First-principles data

HSE06+D3 gives rhombohedral titanium platinum sulfide Ti3PtS8 [R-3m, #166] (+1.5% biaxial strain in the (0001) plane) an a-axis lattice constant of 6.862 Å, a cell parameter along the c axis of 17.85 Å, a ρ_calc of 4.074 g/cc, a mean NN distance of 2.404 Å, a shortest S nearest-neighbour distance of 2.398 Å and a maximum distance from S to its first-shell neighbors of 2.426 Å. Experimentally, La2Si2O7 (P-1) has a = 6.811, b = 6.866, c = 12.502 Å (single crystal, single-crystal diffraction, on the paper's own axes). Experimentally, unstrained La2Si2O7 (monoclinic, P21/c) has a density of 4.85 g/cm³. r2SCAN gives H-type La2Si2O7 [P-1] (+1.5% uniaxial strain along [010]) an a-axis lattice constant of 6.807 Å, a lattice constant b of 6.977 Å, a cell parameter along the c axis of 12.48 Å, a ρ_calc of 5.037 g/cc, a mean NN distance of 1.765 Å and a shortest Si nearest-neighbour distance of 1.600 Å. PBEsol gives tetragonal TaMnPd6 intermetallic [P4/mmm, #123] (at 5 GPa) an a-axis lattice constant of 3.859 Å, a cell parameter along the c axis of 7.701 Å, a ρ_calc of 12.66 g/cc, a mean NN distance of 2.717 Å, a shortest Mn nearest-neighbour distance of 2.729 Å and a maximum distance from Mn to its first-shell neighbors of 2.739 Å. As measured, ZnSnO3 (ilmenite, R-3) at ambient pressure has a = 5.284, c = 14.091 Å (powder X-ray diffraction). HSE06 predicts that ilmenite-type ZnSnO3 [R-3] (at 10 GPa) has an a-axis lattice constant of 5.234 Å, a cell parameter along the c axis of 13.74 Å, a ρ_calc of 7.091 g/cc, a mean NN distance of 2.004 Å and an average nearest-neighbor distance at the 6-coordinate Zn site of 2.121 Å.